Computed values

formula & space group & system & theory & remark & result & experiment \\
\hline
Bi2 Ge1 S7 Sb2 & P3m1, trigonal & - & vdW-DF-cx & - & calculated minimum direct energy gap 0.499 eV & - \\
ordered SnGe$_{0.5}$Si$_{1.5}$N$_{4}$ & Pm, monoclinic & - & SevenNet-0 (machine-learned potential) & - & volume 12.8 Å³ per atom & - \\
WMoN2 & Pmm2 & -0.75% uniaxial strain along [100] & DFT (LDA) & - & density of states N(E) averaged over approximately E$_{F}$ ± 0.2 eV 0.499 states/eV per atom; average band velocity magnitude at E$_{F}$ 5.735 10⁵ m/s; strain-induced change in total energy 1.075 meV atom⁻¹; tension-positive uniaxial stress -4.683 GPa & - \\
Hf1 Pt1 S2 Te2 & - & nanosheet, +3% in-plane uniaxial strain perpendicular to the shortest lattice vector, other dimensions fixed & PET-MAD-S 1.6 (machine-learned potential) & - & strain-induced change in total energy 4.608 meV atom⁻¹; uniaxial stress (tension positive) 1.234 N/m & - \\
ordered Ca$_{0.5}$Sr$_{0.5}$HfO$_{3}$ & P4/mmm, tetragonal & - & revTPSS & doubtful & hole effective mass (harmonic mean over directions) 1.217 mₑ & - \\
NbMn2Al & Fm-3m & no spin & DFT (LDA) & - & density of states N(E) averaged over approximately E$_{F}$ ± 0.4 eV 1.328 states/eV per atom & - \\
ordered Ge$_{0.5}$Sn$_{0.5}$PbC & P3m1, trigonal & - & SCAN & - & calculated band-gap energy 0.00 eV & - \\
vanadium nitride (VN) & P6$_{3}$/mmc, hexagonal & - & PET-OMat-S (machine-learned potential) & - & volume 8.6 Å³ per atom & VN (Fm-3m): volume 8.77 Å³/atom (diffraction) \\
C1 Cs1 N1 & Amm2, orthorhombic & - & DFT (PBEsol) & - & min. optical phonon freq. at Γ (imag. as negative) 57.35 cm^-1 & - \\
Sn2GeSi & P3m1 & - & PET-OMAD-S (machine-learned potential) & - & min. optical phonon freq. at Γ (imag. as negative) 41.92 cm^-1 & - \\
ordered In$_{0.5}$Al$_{0.25}$Ga$_{0.25}$As & Pm, monoclinic & under biaxial strain of +2.25% in the (010) plane & DFT (PBE) & - & unit-cell edge length a 7.051 Å; b-axis length 4.146 Å; c-axis lattice parameter 7.463 Å; theoretical density 4.765 g/cm^3; mean nearest-neighbour (NN) spacing 2.557 Å; smallest first-neighbour distance of indium 2.656 Å & - \\
MgZnSe2 & R3m & - & DFT (PBEsol) & - & compression modulus 55 GPa & - \\
Cu2 Nb1 Ti1 & Pmm2, orthorhombic & - & DFT (LDA) & - & density of states N(E) averaged over approximately E$_{F}$ ± 0.2 eV 0.743 states/eV per atom; average band velocity magnitude at E$_{F}$ 3.783 10⁵ m/s & - \\
TaNb3C4 & P-6m2 & - & MACE-MPA-0 (machine-learned potential) & - & volume 13.2 Å³ per atom & - \\
α-tungsten trioxide & P4/nmm, tetragonal & - & DFT (PBEsol) & doubtful & mean nearest-neighbour (NN) spacing 1.823 Å; minimum W–neighbor distance d$_{min}$ 1.748 Å & - \\
Ga1 In1 La1 & P$\bar{6}$m2, hexagonal & cell parameters taken from LaHgGa & DFT (PBEsol) & - & mean nearest-neighbour (NN) spacing 2.907 Å; ⟨d$_{NN}$⟩ (In site, 3-fold coordination) 2.703 Å & - \\
Cd1 Mn1 O2 & R$\bar{3}$m, rhombohedral & under biaxial strain of +1.2% in the (0001) plane & DFT (PBE) & - & volume 12.5 Å³ per atom & - \\
Cr3 O12 Pb1 Sn4 & Im$\bar{3}$, cubic & - & PBE+U & - & enthalpy of formation -1.98 eV per atom & - \\
Ru2PdIrSi2 & P-6m2 & - & DFT (LDA) & - & density of states N(E) averaged over approximately E$_{F}$ ± 0.2 eV 0.941 states/eV per atom & - \\
Rh2 Si2 Th1 & I4/mmm, tetragonal & under biaxial strain of -1.2% in the (100) plane & DFT (r2SCAN) & - & density of states N(E) averaged over approximately E$_{F}$ ± 0.2 eV 0.497 states/eV per atom; strain-induced change in total energy 4.563 meV atom⁻¹; average in-plane normal stress (+ tensile, − compressive) -3.672 GPa & - \\
As2SeTe2 & R3m & - & MS2 & doubtful: it includes the strain energy of another functional's geometry & ΔE (vs. C2/m phase) -32.71 meV atom⁻¹ & - \\
Ag3 In3 Mg2 & P$\bar{6}$m2, hexagonal & - & DFT (PBE) & - & calculated band-gap energy 0.00 eV & - \\
ordered Ge$_{0.125}$Si$_{0.875}$ & P$\bar{4}$3m, cubic & under biaxial strain of -0.75% in the (001) plane & DFT (PBE) & - & volume 20.6 Å³ per atom & - \\
F4 H4 N1 Sc1 & I4/mcm, tetragonal & P = 4 GPa & r2SCAN+D3(BJ) & doubtful & electron effective mass 0.98 mₑ & - \\